Simulation summary

Q: What does DFT-PBE give for Ni3AgIn6 (P3m1) (-2.4% biaxial strain in the (11-20) plane)?
A: The computed band-gap energy is 0.00 eV.

Q: What does DFT-HSE06 give for Li2NbBiO6 (R3) (+4.5% biaxial strain in the (0001) plane)?
A: The computed band-gap energy is 2.53 eV.

Q: What does DFT-HSE06 give for a free-standing 2D crystal of S₂Zr?
A: The E_vac − E_VBM is 6.96 eV.

Task: estimate the DFT-r2SCAN result for Si8C7Ge (P3m1).
Answer: density of electronic states g(E) within roughly 0.4 eV on either side of the Fermi level 0.096 states/eV per atom

Q: What does DFT-r2SCAN give for O₄SiTi (No. 51)?
A: The total-energy difference E − E(ordered F4̄3m) is 15.39 meV/atom.

Task: estimate the DFT-PBEsol result for Hg₃Mg₄O₇ (No. 166) (remark: doubtful: it includes the strain energy of another functional's geometry).
Answer: formation energy per atom -1.61 eV atom⁻¹

Q: What does PW91 give for Li8VO6 (R-3) (+2.25% biaxial strain in the (0001) plane) (remark: doubtful)?
A: The DOS spin polarization near EF is 98.97 %.

Task: estimate the rSCAN result for zircon-type O₄PSc (+1% biaxial strain parallel to (001)).
Answer: hole effective mass mh* harmonically averaged over directions 2.436 m₀

Q: What does optB88-vdW give for pre-perovskite O₃PbTi (No. 87) (uniaxial [110] strain of +1%)?
A: The V/N is 15.2 Å3/atom.
Experiment gives unstrained O3PbTi (I4/m) a volume of 14.65 Å³/atom (293 K, diffraction).

Task: estimate the HSE06@PBE result for GeSi5C5Sn (R3) (-2% biaxial strain in the (0001) plane).
Answer: computed band-gap energy 2.53 eV

Q: What does DFT-r2SCAN give for CuS₂Zn (No. 156)?
A: The lowest optical-branch frequency at the BZ center (negative for an imaginary mode) is 73.09 cm^-1.

Task: estimate the revTPSS result for YNi2Ge2 (I4/mmm).
Answer: computed band-gap energy 0.00 eV

Task: estimate the rVV10 result for Se₄SnV (No. 10) (uniaxial [010] strain of -1.5%).
Answer: net magnetic moment μ 0.00 Bohr magnetons per atom

Task: estimate the PBE0 result for CdHgSe₂ (No. 156).
Answer: computed direct gap Eg,dir 1.029 eV

Q: What does DFT-PBE give for SiTiY (No. 129)?
A: The net magnetic moment μ is 0.04 Bohr magnetons per atom.

Task: estimate the r2SCAN+D3(BJ) result for cristobalite-type BO₄P (No. 82) (+2.25% biaxial (001) strain at constant perpendicular cell length).
Answer: E(ε) − E(0) 2.187 meV/atom and mean in-plane stress σ∥ (positive = tensile) 2.560 GPa

Task: estimate the DFT-PBE result for KO₆Ti₂Y (No. 123) (lattice fixed to that of KYHf₂O₆).
Answer: hole effective mass mh* harmonically averaged over directions 1.578 m₀

Q: What does optB88-vdW give for C₅NZr₆ (No. 12) (remark: doubtful: it includes the strain energy of another functional's geometry)?
A: The formation energy per atom is -1.20 eV atom⁻¹.

Task: estimate the PET-OMAD-S (machine-learned potential) result for Ga₂NP (No. 156) (lattice fixed to that of Al₂NP).
Answer: lowest optical-branch frequency at the BZ center (negative for an imaginary mode) 87.94 cm^-1

Task: estimate the DFT-PBE result for CaO₄Zn₃ (No. 38).
Answer: formation energy per atom -1.74 eV atom⁻¹

Q: What does PBE0@PBE give for Hf₂N₄Sn (No. 74) (lattice fixed to that of SnGe₂N₄)?
A: The computed direct gap Eg,dir is 3.864 eV.

Q: What does PET-OMat-S (machine-learned potential) give for B₈MoTiZr₂ (No. 47) (remark: without LO-TO splitting)?
A: The ω_max(Γ) is 790 cm^-1.

Task: estimate the PET-OMat-S (machine-learned potential) result for Ta2Nb2WGe5 (R-3m).
Answer: formation energy per atom 0.17 eV atom⁻¹

Task: estimate the DFT (LDA) result for Cd₂S₃SeZn₂ (No. 156).
Answer: hole effective mass mh* harmonically averaged over directions 0.283 m₀